Computed values

When XeF2 in I4/mmm (uniaxial strain ∥ [001]: -0.75%) is calculated with DFT-LDA, the atomic volume is 18.4 Å³ per atom.
We ran PET-MAD-S 1.6 (machine-learned potential) on TiIrRhAl in I-4m2 and found that its atomic volume is 14.2 Å³ per atom.
When FeB4 in Pnnm (-1.5% biaxial strain in the (001) plane) is calculated with PET-OMat-S (machine-learned potential), the atomic volume is 7.0 Å³ per atom. When unstrained FeB4 (Pnnm) is measured, the volume is 7.28 Å³/atom (diffraction).
We ran MACE-MPA-0+D3(BJ) (machine-learned potential) on Mg2PbO4 in C2/m and found that its atomic volume is 12.2 Å³ per atom.